First-principles data

1. Hf2TaC3 (P-3m1): PW91 calculated E_gap 0.0 eV
2. Li5Nb4O8 (F-43m): PBE ρ 5.461 g/cm^3
3. altaite (lead monotelluride): PBE0 calculated E_gap 1.5 eV [expt.: band gap 0.31 eV (direct)]
4. I2Sb, sheet: PBEsol E_vac − EF 4.6 eV
5. GeSi3 (P-4m2): PBE ΘD (elastic) 525.7 K
6. Ta2Nb2WC5 (R-3m), -1% biaxial strain in the (0001) plane: PET-MAD-S 1.6 (machine-learned potential) E(ε) − E(0) 2.639 meV/atom, mean biaxial stress (tension positive) -3.878 GPa
7. B2 RuAl (Pm-3m), +1.5% biaxial strain in the (111) plane: TPSS electronic density of states near the Fermi level (within about 0.2 eV) 0.804 states/eV per atom, Fermi velocity averaged over the Fermi surface 5.463 10⁵ m/s
8. Bi4MnO8 (P6_3mc): PBE+U calculated Eg sampled on the k-grid (possibly larger than the full-zone gap, set to 0 when less than 0.1 eV) 0.00 eV
9. C2Hf3N3SiZr3 (Cm): PBEsol lattice constant a 5.789 Å, b 10.01 Å, unit cell dimension c 5.749 Å, ρ 9.566 g/cm^3, mean distance to the closest neighbouring atom 2.246 Å, conventional unit-cell parameter β 109.7 deg
10. zincblende GeSi (F-43m): LDA (remark: without LO-TO splitting) highest-frequency Γ mode without LO–TO splitting 412 1/cm [expt.: Si0.5Ge0.5 (diamond-type random alloy, Fd-3m): highest zone-centre phonon 490 cm⁻¹ (film, 300 K, Raman scattering)]
11. TaTi3 (Fm-3m): PBEsol calculated E_gap 0.0 eV [expt.: TaTi3 (phase not stated): band gap 0 eV (a metal, no gap)]
12. tetragonal lead(II) titanate, +2.4% uniaxial strain along [110]: PET-OMat-S+D3(BJ) (machine-learned potential) volume per atom 13 Å³ per atom [expt.: unstrained PbTiO3 (P4mm): volume 12.66 Å³/atom (90 K, diffraction)]
13. Al3Sb3Zr10 (P-62m), +2.4% biaxial strain in the (0001) plane: SevenNet-l3i5 (machine-learned potential) volume per atom 22 Å³ per atom
14. K2NiO2 (I4/mmm), -2.4% biaxial strain in the (001) plane: PW91 (remark: without LO-TO splitting) highest-frequency Γ mode without LO–TO splitting 795 1/cm
15. MoReS2Se2 (P-6m2): PBE+D3(BJ) electronic density of states near the Fermi level (within about 0.2 eV) 0.454 states/eV per atom, DOS spin polarization near EF 14.29 %, max. atomic spin moment ms 0.389 Bohr magnetons
16. Ca6PAsCl6 (P4/mmm): PET-OMAD-S (machine-learned potential) bulk modulus B0 43 GPa
17. GeHfO6Ta (Imm2), at 5 GPa: r²SCAN lattice constant a 3.498 Å, b 4.952 Å, unit cell dimension c 10.41 Å, ρ 9.726 g/cm^3, mean distance to the closest neighbouring atom 2.089 Å, shortest bond length from O to its first coordination sphere 2.041 Å
18. elemental sodium (Na) (Im-3m): optB88-vdW volume per atom 36 Å³ per atom [expt.: volume 37.98 Å³/atom (78 K, diffraction)]
19. BaSrTi2O6 (Fm-3m): rSCAN electron band mass 0.62 m₀
20. nickel monoarsenide (NiAs) (Fm-3m): PET-OMat-S (machine-learned potential) energy per atom referenced to the P63/mmc structure 255.7 meV/atom
21. HfNiSi2 (Pmn21), +1.5% biaxial strain in the (001) plane: PET-OMat-S (machine-learned potential) volume per atom 14 Å³ per atom
22. calcite LuBO3 (R-3c), +1% biaxial strain in the (0001) plane: HSE06@PBE calculated E_gap 7.1 eV
23. CN2NbW2 (C2): PET-OMat-S (machine-learned potential) volume per atom 11 Å³ per atom
24. Cd2SSe (Cm), -0.5% biaxial strain in the (100) plane: Stillinger-Weber (force field) E(ε) − E(0) 0.463 meV/atom, mean biaxial stress (tension positive) -0.575 GPa